Measurements on CuFeO2 (delafossite, rhombohedral, R-3m) find a saturation moment per atom of 1.25 μB (powder, in a saturating field, 8 K, pulsed-field magnetization). Measurements on CuFeO2 (R-3m) find an ordered moment of 4.4 μB (for Fe, by neutron diffraction). Within HSE, CuFeO2 (space group I-4m2) is found to have a maximum magnetic moment on an individual atom of 3.76 μB, a volume magnetization μ0M of 0.00 T and a ferromagnetic stabilization energy relative to the lowest competing magnetic order of -228.4 meV per magnetic atom.

BeGaSiP3 (space group P1) was studied in r²SCAN+rVV10, where its total magnetic moment per atom equals 0.0 μB per atom.

Measurements on LaAlO3 (rhombohedral perovskite, R-3c) find a bulk modulus of 177 GPa (XRD). lanthanum aluminate (space group P-1) was studied in r²SCAN, where its bulk modulus B0 equals 90 GPa.

SrFeSi2O6 (space group P21/c) was studied in r²SCAN+U, where its maximum magnetic moment on an individual atom equals 3.47 μB, its volume magnetization μ0M equals 0.00 T and its ferromagnetic stabilization energy relative to the lowest competing magnetic order equals -2 meV per magnetic atom.

Within r²SCAN, KMnTe2 (space group I-4m2) is found to have a mass density of 4.31 g cm⁻³, an energy above the convex hull of competing phases of 127 meV per atom, an E_coh of 2.90 eV per atom and a density of states at the Fermi energy of 0.38 per eV per atom.

Within HSE, calcite-type AlBO3 (space group R-3c) is found to have a theoretical Eg (direct) of 8.06 eV.

Sc2Zr4O8Se2S (space group P3m1) was studied in r²SCAN+rVV10, where its shear modulus equals 47 GPa and its E-modulus equals 120 GPa.

Within r²SCAN+rVV10, CsAu3Sn (space group Pm-3m) is found to have a total magnetic moment per atom of 0.0 μB per atom.

Within r²SCAN, Sc4Ni2In3Si (space group P-62m) is found to have a total magnetic moment per atom of 0.0 μB per atom.

NiZrSe5 (space group P21/m) was studied in r²SCAN+rVV10 (remark: the magnetic order is undecided), where its total magnetic moment per atom equals 0.0 μB per atom.

ordered CuSn1.5Si0.5N2 (space group R-3m) was studied in r²SCAN+rVV10, where its formation energy equals 0.0 eV per atom.

GaMoO2 (space group P21/m) (no spin) was studied in r²SCAN, where its mass density equals 6.74 g cm⁻³ and its E_coh equals 5.10 eV per atom.